Calculated properties

LDA gives Cd3SSe2 (space group No. 71) (remark: doubtful: it includes the strain energy of another functional's geometry) a formation energy of -0.48 eV per atom.
GGA-PBE predicts that PtNiCuAl3 (space group No. 156) (remark: doubtful: it includes the strain energy of another functional's geometry) has a formation energy of -0.62 eV per atom.
GGA-PBE predicts that In2ScAlN4 (space group No. 121) has a formation energy of -0.67 eV per atom.
GGA-PBE predicts that Cs2TeCl3Br3 (space group No. 160) has a formation energy of -1.44 eV per atom.
GGA-PBEsol predicts that ThSi (space group No. 194) (wurtzite starting geometry) has a formation energy of -0.10 eV per atom. Measurements on ThSi (orthorhombic, Pnma) find a formation enthalpy of -0.6633 eV/atom (298 K).
GGA-PBEsol gives Ta5SiC6 (space group No. 157) a formation energy of -0.24 eV per atom.
GGA-PBEsol predicts that Ba4P2FCl (space group No. 12) has a formation energy of -1.81 eV per atom.
PBE+U gives K2Fe2V4O13 (space group C2/m) a formation energy of -2.21 eV per atom.
GGA-PBE predicts that Rb2LiRhBr6 (space group No. 164) (remark: doubtful: it includes the strain energy of another functional's geometry) has a formation energy of -1.29 eV per atom.
LDA gives LiGa (space group Fd-3m) a formation energy of -0.39 eV per atom. Experimentally, it has a formation enthalpy of -69 kJ/mol (by direct reaction calorimetry).
PET-MAD-S 1.6 (machine-learned potential) gives Hf3Ti3CN5 (space group No. 10) a formation energy of -1.82 eV per atom.
GGA-PBEsol predicts that InGa4ScN6 (space group P3m1) has a formation energy of -0.65 eV per atom.